Calculated properties

cubic indium(I) bromide (Pm-3m) | GGA-PBE | average volume per atom 31.9 Å³ per atom; vs experiment: InBr (Cmcm): volume = 32.67 Å³/atom (diffraction)
rhombohedral lithium ruthenium cobalt oxide Li4RuCo3O8 (R-3m) | PBE+U | average volume per atom 9.3 Å³ per atom
orthorhombic barium lead tin oxide BaPbSn2O6 (Amm2), biaxially strained by +0.5% in the (001) plane | r²SCAN | average volume per atom 14.0 Å³ per atom
MgZnO2 (Cm) | GGA-PBE | average volume per atom 12.3 Å³ per atom
orthorhombic Ag-Cu-Sn compound Ag3Cu3Sn2 (Pmm2), under 10 GPa | MACE-MPA-0 (machine-learned potential) | average volume per atom 15.6 Å³ per atom
orthorhombic magnesium silicon nitride | GGA-PBEsol | average volume per atom 10.7 Å³ per atom
tetragonal thallium tetrafluoroaluminate (I4/mcm) | PET-OMat-S (machine-learned potential) | average volume per atom 14.6 Å³ per atom; vs experiment: volume = 14.11 Å³/atom (diffraction)
monoclinic Ag-Cu-Ni-Sn compound AgCu3Ni2Sn2 (Pm), biaxially strained by -1% in the (001) plane | GGA-PBEsol | average volume per atom 13.9 Å³ per atom
monoclinic Ga2Al2GeO8 (C2/m), uniaxial strain ε = +2% along [001] | GGA-PBEsol | average volume per atom 10.3 Å³ per atom
orthorhombic In2AlP2Sb (Imm2), biaxially strained by +0.75% in the (100) plane | GGA-PBEsol | average volume per atom 26.7 Å³ per atom
monoclinic yttrium oxide (P2_1/m), biaxially strained by +1.5% in the (010) plane | GGA-PBEsol | average volume per atom 13.7 Å³ per atom; vs experiment: unstrained Y2O3 (Ia-3): volume = 14.89 Å³/atom (diffraction)
tetragonal barium scandium niobium oxide Ba2ScNbO6 (P4/mmm), under 7.5 GPa | CHGNet 0.3.0 (machine-learned potential) | average volume per atom 13.9 Å³ per atom
tetragonal In2AsSb (P-4m2) | LDA | average volume per atom 23.9 Å³ per atom
tetragonal Ti-Nb-W-Al compound Ti2NbW3Al10 (P4mm), biaxially strained by +1.5% in the (110) plane | PET-OMAD-S (machine-learned potential) | average volume per atom 15.6 Å³ per atom
CoAgCu2 (P4/mmm), at 7.5 GPa | EAM (force field) | average volume per atom 12.6 Å³ per atom
monoclinic platinum palladium nickel silicide PtPd2NiSi4 (Pm) | SevenNet-0 (machine-learned potential) | average volume per atom 14.5 Å³ per atom